At the DFT-PBE level, InGaO3 [Pna21] shows a formation energy of -1.6 eV/atom.

According to rev-vdW-DF2, a two-dimensional (2D) nanosheet of GeBiSbTe4 [P2_1/m] (1 ML) has a formation energy of -0.1 eV/atom.

At the PBE+D3(BJ) level, α-Si3N4 [P31c] (remark: doubtful: it includes the strain energy of another functional's geometry) shows a formation energy of -1.1 eV/atom. Experiment gives Si3N4 (P31c) a formation enthalpy of -828.7 kJ/mol (powder, 298.15 K, fluorine combustion calorimetry).

At the PET-OMAD-S (machine-learned potential) level, NaLiBa6N2 [P-6m2] shows a formation energy of -0.3 eV/atom.

According to MS2, AlInGa6N8 [Cm] (remark: doubtful: it includes the strain energy of another functional's geometry) has a formation energy of -0.5 eV/atom.

At the revPBE level, TlIn [R-3m] shows a formation energy of 0.0 eV/atom.

According to AM05, Cd2Hg6SSeTe6 [Pm] (remark: doubtful: it includes the strain energy of another functional's geometry) has a formation energy of -0.2 eV/atom.

According to r²SCAN+rVV10, CdGeI4 [Pm] (remark: doubtful: it includes the strain energy of another functional's geometry) has a formation energy of -0.8 eV/atom.

According to PET-OMat-S (machine-learned potential), Hf2V2TiN5 [Immm] has a formation energy of -1.5 eV/atom.

According to DFT-PBEsol, La2Ni2In [P4/mbm] has a formation energy of -0.4 eV/atom.

At the PET-OMat-S (machine-learned potential) level, LaIr2Si2 [P4/nmm] shows a formation energy of -1.0 eV/atom.

At the DFT-PBE level, PdAuSn8 [C222] shows a formation energy of -0.1 eV/atom.

According to PBE+D3(BJ), WMo3Se4S2Te2 [Pm] has a formation energy of -0.6 eV/atom.

At the DFT (r2SCAN) level, Li2MnFeAs2O8 [Pmc2_1] (remark: not the ground state) shows a formation energy of -1.8 eV/atom.

According to DFT-PBE, stishovite (silica) (remark: doubtful: it includes the strain energy of another functional's geometry) has a formation energy of -2.5 eV/atom. When SiO2 (P42/mnm) is measured, the formation enthalpy is -874.4 kJ/mol (stishovite, 298 K).

At the r²SCAN+D3(BJ) level, a two-dimensional (2D) nanosheet of MgZnI4 [P2/m] (1 ML) shows a formation energy of -1.1 eV/atom.

According to PET-MAD-S 1.6 (machine-learned potential), GaAlAs2 [Pmn21] has a formation energy of -0.5 eV/atom.

According to MACE-MPA-0+D3(BJ) (machine-learned potential), a sheet of MoSSe [Cm] (1 layer) has a formation energy of -0.7 eV/atom.

At the PBE+D3 level, AgPTe3 [C2/m] (remark: doubtful: it relaxed to a cell whose proportions differ from the given one's by over 8%) shows a formation energy of 0.1 eV/atom.

At the MACE-MPA-0 (machine-learned potential) level, a two-dimensional (2D) nanosheet of CdI2-type magnesium chloride (1 ML) (remark: doubtful: it includes the strain energy of another functional's geometry) shows a formation energy of -2.0 eV/atom.

According to WC, HfIr3Co2RhAs4 [Amm2] (remark: doubtful: it includes the strain energy of another functional's geometry) has a formation energy of -0.3 eV/atom.

At the PBE+D3(BJ) level, Bi4S4I3Cl [Pm] shows a formation energy of -0.7 eV/atom.

At the DFT (LDA) level, a sheet of Hf2S3Se [Cm] (1 layer) (remark: doubtful: it includes the strain energy of another functional's geometry) shows a formation energy of -1.6 eV/atom.

At the DFT-PBE level, Mn3Cu2AuSn2 [Pm] shows a formation energy of 0.1 eV/atom.